Simulation summary

Task: estimate the r²SCAN result for Au1 La6 N1 (space group R-3, #148).
Answer: volume per atom 32.8 Å³/atom

Task: estimate the r²SCAN result for La2ScPd3Ga4 (space group P-4m2).
Answer: volume per atom 20.6 Å³/atom

Q: What does r2SCAN+rVV10 give for Cs3SmP2S8 (space group P21/c)?
A: The volume per atom is 28.4 Å³/atom.

Task: estimate the r2SCAN+rVV10 result for CsRbCuBr4 (space group P21/m).
Answer: volume per atom 34.4 Å³/atom

Experiment gives C10H14N3O8P (P-1) a volume of 10.29 Å³/atom (298 K, diffraction).
Task: estimate the r2SCAN+rVV10 result for C10H14N3O8P (space group P-1, #2).
Answer: volume per atom 9.3 Å³/atom

Q: What does r²SCAN give for Al2 Ba3 Si4 (space group C2/m, #12)?
A: The volume per atom is 26.2 Å³/atom.

Task: estimate the r2SCAN+U result for Cs1 Cu1 La1 O3 (space group C2/m, #12).
Answer: volume per atom 17.4 Å³/atom

As measured, Cu2 O5 Tm2 (Pna21) has a volume of 12.75 Å³/atom (diffraction).
Q: What does r²SCAN give for Cu2 O5 Tm2 (space group Pna21, #33)?
A: The volume per atom is 12.5 Å³/atom.